At the r2SCAN level, Ti in Fm-3m shows a phonon-limited resistivity at 300 K of 40 μΩ cm. When Ti (α hcp, P63/mmc) is measured, the resistivity is 42 μΩ cm.

According to r2SCAN, AlB2-type ScB2 in P6/mmm has a phonon-limited resistivity at 300 K of 9 μΩ cm. Experimentally, it has a resistivity of 15 μΩ cm (295 K).

At the PBEsol level, C15 ZrMo$_2$ (5 GPa) shows a phonon-limited resistivity at 300 K of 12 μΩ cm.

At the PBEsol level, TiTaNb2 in P4mm (on the lattice of TiTaMo2) shows a phonon-limited resistivity at 300 K of 33 μΩ cm.